Simulation summary

- tetragonal Ag2InAlTe4 (I-4, #82): r²SCAN electronic contribution to the dielectric constant from r2SCAN 8.54
- trigonal AlGeTe3 (P-31m, #162): r2SCAN+rVV10 magnetic moment per atom 0.0 μB/atom
- monoclinic SrLaO2(O2) (Cm, #8): r²SCAN ΔE_f -2.5 eV atom⁻¹
- trigonal MgHgSeS (P3m1, #156): r2SCAN's bands fitted to HSE06's (with spin-orbit coupling) E_g of the adopted band structure in HSE06 with spin-orbit interaction 1.48 eV
- Y4Bi3Te (R-3m): r2SCAN, for the best-conducting or the mean polarisation (remark: above a zero of ε1 at 0.85 eV that is too damped to count) lowest plasmon energy for the most conductive or the average polarisation 15.21 eV
- orthorhombic sodium germanate (Cmc2_1, #36): Boltzmann equation in r2SCAN Wigner coherence term as a fraction of the total lattice thermal conductivity at room temperature (r2SCAN, Boltzmann transport) 7.77 %, κ_L,max/κ_L,min at room temperature (r2SCAN, BTE) 1.43, smallest eigenvalue of the κ_L tensor at room temperature (r2SCAN-BTE) 4.31 W/mK, average phonon linewidth-to-frequency ratio at room temperature from the Boltzmann transport equation with r2SCAN 2.71 %, κ_l,avg at room temperature (r²SCAN) 4.99 W/mK
- rhombohedral Sc3Fe7B2(10-11) slab (R-3m, #166): r²SCAN surface formation energy 2.3 J m⁻²
- Y4C7 (P21/c): r²SCAN magnetic moment per atom 0.0 μB/atom
- monoclinic Mg3FeO4 (C2/m, #12): r2SCAN+U bulk elastic modulus 161 GPa [observed: Mg3FeO4 (alloy, Fm-3m): bulk modulus = 162 GPa (X-ray diffraction in a diamond anvil cell at 300 K)]
- double perovskite barium gadolinium niobate (I4/m, #87): r²SCAN density 6.71 g cm⁻³, decomposition energy ΔE_d (compound minus competing phases) -56 meV/atom, cohesive energy 6.50 eV atom⁻¹
- tetragonal BaPtGaSn2 (I4mm, #107): r²SCAN width of the hyperbolic energy window 0.00 eV, CIE 1976 a,b chroma 2, lightness L* 75.9, a* (CIE 1976 L*a*b*) 2, b* color value (+ yellow, − blue) -1, minimum ħω_p over polarizations 3.73 eV
- LuAlO3 (Pnma): r²SCAN electron effective mass for density of states calculations 0.73 m_e, valence-band DOS effective mass 4.13 m_e, minimum interband spacing to the next-higher band over near-edge electron states 0.18 eV, effective electron mass m_n* in the direction of lowest mass 0.74 m_e, effective electron mass m_n* in the direction of largest mass 0.81 m_e, splitting between the spin-up and spin-down conduction band minima 0.00 eV